Calculated properties

- Ga6AlAsSb6 (Imm2): PET-OMAD-S (machine-learned potential) (remark: without LO-TO splitting) highest Γ-point phonon frequency 319 cm⁻¹
- InAl3Sb2P2 (P3m1), +1.5% uniaxial strain along [1-100]: DFT-HSE06 average strain perpendicular to the loading direction -0.355 %
- alpha-gallium oxide (R-3c), -3.6% (10-10) biaxial strain: DFT-r2SCAN (remark: without LO-TO splitting) highest Γ-point phonon frequency 760 cm⁻¹; vs lab value: Ga2O3 (corundum, R-3c): highest zone-centre phonon = 686.7 cm⁻¹ (film, Raman scattering)
- CaMgZn2Al (I-4m2): PET-OMat-S (machine-learned potential) V/N 21.0 Å^3/atom
- Sn3GeTe4 (Pm-3m): DFT (LDA) (remark: doubtful: the cell and its end members may not have kept one structure) ΔH_mix relative to SnTe (Fm-3m) and GeTe (Fm-3m) 19.81 meV/atom
- Ti2AlO (P63/mmc): DFT-PBEsol bulk modulus B 165 GPa
- Li2CuP (F-43m): PET-OMat-S (machine-learned potential) formation enthalpy -0.52 eV per atom
- Ni5SiAs (P4/mmm): DFT (LDA) DOS within ~0.2 eV of EF 0.576 states/eV per atom
- B19 WIr, +0.8% (001) biaxial strain: PET-OMat-S (machine-learned potential) V/N 15.4 Å^3/atom; vs lab value: unstrained WIr (Pmma): volume = 14.78 Å³/atom (diffraction)
- LiMoOsAl (F-43m), +2.4% biaxial (001) strain at constant perpendicular cell length: DFT-r2SCAN (remark: without LO-TO splitting) highest Γ-point phonon frequency 450 cm⁻¹
- ordered Hg0.2Zn0.8Se0.2Te0.8 (Cm), +0.75% (001) biaxial strain: DFT-r2SCAN V/N 28.7 Å^3/atom
- silver metaborate (C2/m): N12 calculated bandgap energy 2.01 eV
- ordered Hg0.5Zn0.5Se0.25Te0.75 (P-4m2): DFT-HSE06 V/N 30.4 Å^3/atom
- Nb3In (Cmcm): DFT-HSE06 DOS within ~0.2 eV of EF 0.474 states/eV per atom
- In2SeI4 (I4/mmm): rev-vdW-DF2 minimum optical phonon frequency ω_min at the Γ point (imaginary modes negative) 23.46 cm⁻¹
- ordered Hg0.2Zn0.8S0.2Se0.8 (R3m): MACE-MPA-0 (machine-learned potential) formation enthalpy -0.61 eV per atom